Simulation summary

NbWS3Se (P3m1), neutral Se-on-S antisite (site 1 of 3), 24-atom cell, from the pure elements
functional: vdW-DF
remark: doubtful: it includes the strain energy of another functional's geometry
E_form: 0.9 eV

W2MoSi6 (No. 21), (001) slab, film thickness 19.8 Å
functional: r2SCAN+rVV10
work function φ: 4.2 eV

Pd3CuSn4 (No. 164), (10-10) slab, film thickness 10.7 Å
functional: optB88-vdW
computed band-gap energy: 0.0 eV

YAlO3 (R32)
functional: rSCAN
remark: doubtful: it includes the strain energy of another functional's geometry
formation energy from the elements: -3.5 eV per atom
experiment: YAlO3 (perovskite, Pnma): formation enthalpy = -1813.4 kJ/mol (298 K)

As, freestanding sheet
functional: DFT-HSE06
valence band maximum below the vacuum level: 4.8 eV

InSbTe3 (R3m), sheet, 1 layer
functional: PBE+D4
computed band-gap energy: 0.3 eV

Co3Al2GeO8 (No. 44)
functional: DFT-PBEsol
remark: doubtful
mean density of states in a window of roughly ±0.4 eV centred on E_F: 0.429 states/eV per atom
near-E_F spin polarization: -4.58 %

Lu4IrCuZn2 (No. 166)
functional: DFT-PBEsol
atomic volume: 19 Å^3/atom

VO2, (100) film, about 9 Å thick, with Se for the outermost O
functional: DFT-r2SCAN
mean density of states in a window of roughly ±0.2 eV centred on E_F: 0.314 states/eV per atom
near-E_F spin polarization: 80.31 %
largest atomic spin magnetic moment: 1.170 μ_B

cubic AlN (No. 216), (110) slab, film thickness 6.2 Å
functional: DFT-PBEsol
EA: 3.2 eV
experiment: AlN (phase not stated): electron affinity = 1.9 eV (clean surface, approximate)

Au4PbBi (No. 216)
functional: DFT-PBE
length of lattice vector a: 8.102 Å

CsCl-type VFe
functional: PET-OMat-S (machine-learned potential)
atomic volume: 12 Å^3/atom
experiment: volume = 12.32 Å³/atom (diffraction)

Sb8TeSe4S7 (No. 6)
functional: PBE+D3(BJ)
formation energy from the elements: -0.3 eV per atom

CsO (No. 71), (010) slab, film thickness 12.7 Å
functional: DFT-r2SCAN
E_surf: 0.2 J/m2

GeSiO4 (Cmmm), N substituting for O (next to 1 Ge and 2 Si), under +1% of biaxial strain in the (001) plane ({001} on the underlying tetragonal axes), 25% N
functional: DFT-PBEsol
net spin magnetization integrated over the cell: 1 μ_B

BaHfO2 (No. 160), (11-20) slab, film thickness 5.5 Å
functional: DFT-PBE
remark: doubtful: it includes the strain energy of another functional's geometry
E_surf: 0.0 J/m2

spinel Fe2MnO4
functional: DFT-PBE
remark: not the ground state; doubtful
formation energy from the elements: -1.2 eV per atom
experiment: formation enthalpy = -1228.8 kJ/mol (cubic, 298 K)

LaNbO4 (No. 88), (001) slab, film thickness 8.6 Å
functional: PBE0@PBE
EA: 1.7 eV

LaSi2NbO8 (I-4m2)
functional: HSE06@PBE
computed band-gap energy: 4.3 eV

ZrTiO4 (No. 4)
functional: DFT-r2SCAN
length of lattice vector a: 4.984 Å
length of lattice vector b: 5.069 Å
c-axis lattice parameter: 5.159 Å
crystallographic density D_x: 5.241 g/cm^3
average nearest-neighbor distance: 1.992 Å
lattice angle β of the conventional cell: 99.11 °
experiment: ZrTiO4 (orthorhombic, Pbcn): density = 5.15 g/cm³ (theoretical density from unit cell)

CdHgZnTe3 (No. 156), (11-20) slab, film thickness 9.0 Å
functional: PBE+D3(BJ)
EA: 3.9 eV

ZrSi3O8 (No. 143), neutral point defect v_O (site 3 of 4), 36-atom host supercell
functional: DFT-PBEsol
average outward relaxation of the first-neighbor shell around the defect: -0.364 Å
max. displacement of host atoms: 0.432 Å

rutile SnO2 (No. 136), neutral point defect Li_i, 24-atom host supercell, O-rich regime
functional: PW91
E_form: -1.8 eV

Hf4Zr2Ni3Pt3Ge6 (No. 25)
functional: DFT-r2SCAN
formation energy from the elements: -0.9 eV per atom

Re2SbS2 (No. 11)
functional: SCAN
remark: doubtful: it includes the strain energy of another functional's geometry
formation energy from the elements: -0.1 eV per atom

SnGe2SiO8 (No. 3), neutral point defect v_O (site 3 of 4), 24-atom host supercell
functional: PBE0
computed largest energy gap near the Fermi level: 3.599 eV
computed gap between the highest occupied and lowest unoccupied levels: 3.599 eV

IrRh2Al3 (No. 12), (001) slab, film thickness 19.0 Å
functional: WC
remark: doubtful: it includes the strain energy of another functional's geometry
E_surf: 1.9 J/m2

Hf4C3N (No. 166)
functional: SevenNet-l3i5 (machine-learned potential)
formation energy from the elements: -1.2 eV per atom

Li2AgSn (No. 216), neutral point defect v_Ag, 32-atom host supercell
functional: DFT-PBE
average outward relaxation of the first-neighbor shell around the defect: -0.092 Å
max. displacement of host atoms: 0.104 Å

TaMoAs4 (No. 1)
functional: optB88-vdW
mean density of states in a window of roughly ±0.4 eV centred on E_F: 0.425 states/eV per atom

YSc2InN4 (No. 12), neutral point defect v_N (next to 2 In, 3 Sc and 1 Y), 32-atom host supercell
functional: vdW-DF-cx
computed largest energy gap near the Fermi level: 0.531 eV
computed gap between the highest occupied and lowest unoccupied levels: 0.000 eV

Hg4ZnTe5 (No. 160), (11-20) slab, film thickness 4.5 Å
functional: DFT-r2SCAN
E_surf: 0.1 J/m2